Calculated properties

[HISS+SOC] Ca1 Ga2 Pt2(100) [P4/nmm, no. 129], 8.2 Å film: WF = 3.8 eV
[DFT-HSE06] CsNdHgSe3 [Cmcm], K substituting for Cs, 1 in 6: M_tot per cell = 18 μ_B, largest atomic spin magnetic moment = 3.030 μ_B
[DFT-HSE06] AgCu2Al2 [P4/mbm], (100) surface, 10.7 Å film (remark: doubtful): WF = 4.4 eV
[DFT-HSE06] Mo1 Pt3 Ru3 Ta1 [P-6m2, no. 187]: N(E) within ~0.4 eV of EF = 0.452 states/eV per atom
[DFT-r2SCAN] ordered Mg0.25Cd0.5Hg0.25S [Pm, no. 6], neutral vacant Mg site, 32-atom cell, from the pure elements: defect formation energy = 6.2 eV
[vdW-DF2] Al4 Ir1 Ni2 Rh1(11-20) [R-3m, no. 166], 8.3 Å film: WF = 5.0 eV
[HSE06+D3(BJ)] Pt1 Se6 Sn1 V1 [Cm, no. 8], freestanding sheet, 2 layers: theoretical band gap = 0.2 eV
[SCAN] Cd2 Mg1 S1 Se2(010) [Cmc21, no. 36], 10.9 Å film: theoretical Eg^dir = 2.118 eV
[DFT-HSE06] Ta5 Ti2(100) [I4/mmm, no. 139], 6.5 Å film: theoretical band gap = 0.0 eV
[DFT (LDA)] Rh1 Ti2 [I4/mmm, no. 139]: N(E) within ~0.4 eV of EF = 0.673 states/eV per atom
[MS1] La2AsSe [I41/amd], (001) surface, 9.1 Å film (remark: doubtful: it includes the strain energy of another functional's geometry): specific surface energy = 0.5 J m⁻²
[MS-B86bl] Pb8 Sc3 Zr5 [Cm, no. 8] (remark: doubtful: it includes the strain energy of another functional's geometry): E_f = -0.3 eV per atom
[DFT-PBEsol] Au3In2Bi [Cmcm], (010) surface, 3.8 Å film: average nearest-neighbor distance = 2.727 Å, slab thickness between the outermost nuclei = 2.310 Å, shortest interatomic distance d_min = 2.707 Å
[HSE12s] ditantalum silicide (Ta2Si) [Pnma, no. 62]: N(E) within ~0.4 eV of EF = 0.294 states/eV per atom
[DFT-r2SCAN] Ba1 Cu1 Sc1 Te3 [Cmcm, no. 63], neutral H interstitial defect, 36-atom cell: largest displacement of a host atom = 0.327 Å
[PBEsol+DMFT] NiAsS [Pca21]: long-time d-shell moment in the paramagnet (maximum over sites) = 0.149 μ_B, largest unscreened (instantaneous) d-shell local moment = 1.061 μ_B, quasiparticle mass renormalisation = 1.278
[rev-vdW-DF2] Nb4Sn3 [I4/mmm], (101) surface, 7.0 Å film: WF = 3.9 eV
[DFT-PBEsol] MgCu2O3 [Pmmn]: lattice parameter along the a axis = 4.028 Å, cell parameter along the b axis = 9.346 Å, unit-cell edge length c = 3.183 Å, crystal density = 5.526 g cm⁻³, average nearest-neighbor distance = 1.936 Å, shortest interatomic distance d_min = 1.902 Å [measured: a = 4, b = 9.35, c = 3.19 Å (diffraction, on the paper's own axes)]
[TPSSh] Sb4 Te3 [R-3m, no. 166] (remark: doubtful): theoretical widest band gap in the vicinity of the Fermi level = 0.330 eV, theoretical HOMO-LUMO energy gap ΔEHL = 0.330 eV
[SevenNet-0 (machine-learned potential)] As1 Ga3 N1 Sb1(100) [Imm2, no. 44], 11.2 Å film: specific surface energy = 0.3 J m⁻²
[vdW-DF-cx] As3 C1 S3 Sc8 [R-3m, no. 166], Ge dopant on an As site, 1 in 6: N(E) within ~0.4 eV of EF = 0.522 states/eV per atom
[DFT-HSE06] Cd2 Cs2 Po2 S1(010) [C2/m, no. 12], 4.7 Å film: theoretical Eg^dir = 2.509 eV
[optB88-vdW] Mn1 Rh3 Sc2 [Cmmm, no. 65] (remark: doubtful: it includes the strain energy of another functional's geometry): E_f = -0.8 eV per atom
[r2SCAN+SOC] C1 Ge1 Si1 Sn1(100) [Pmm2, no. 25], 9.0 Å film: WF = 4.8 eV
[MACE-MPA-0 (machine-learned potential)] ordered CdS0.4Se0.6(100) [C2, no. 5], 4.7 Å film: specific surface energy = 0.4 J m⁻²
[DFT-r2SCAN] VMo5Ge2 [P-4m2], neutral V vacancy, 32-atom cell: average outward displacement of the defect's nearest neighbors = -0.020 Å, largest displacement of a host atom = 0.090 Å
[PET-OMat-S (machine-learned potential)] Ag2 Si1 Te4 Zn1 [I-42m, no. 121], neutral vacant Ag site, 32-atom cell, from the pure elements: defect formation energy = 0.2 eV
[DFT-PBEsol] ScZr5Zn4 [P4/mmm], (110) surface, 4.6 Å film: WF = 4.0 eV
[DFT-HSE06] Co2PtTe4 [Fd-3m], neutral Te interstitial, 28-atom cell, from the pure elements (remark: doubtful: it includes the strain energy of another functional's geometry): defect formation energy = 2.5 eV
[DFT-PBEsol] tristrontium silicate (Sr3SiO5) [I4/mcm, no. 140], K dopant on a Sr site (8-fold site), 1 in 12: theoretical widest band gap in the vicinity of the Fermi level = 4.199 eV, theoretical HOMO-LUMO energy gap ΔEHL = 0.000 eV
[DFT-r2SCAN] Bi2 La1 Sb2(001) [Cmcm, no. 63], 7.1 Å film (remark: doubtful: it includes the strain energy of another functional's geometry): specific surface energy = 0.4 J m⁻²
[DFT-r2SCAN] Pb3Sn2SeTe4 [I4/mmm], (100) surface, 8.9 Å film: ionization potential = 4.6 eV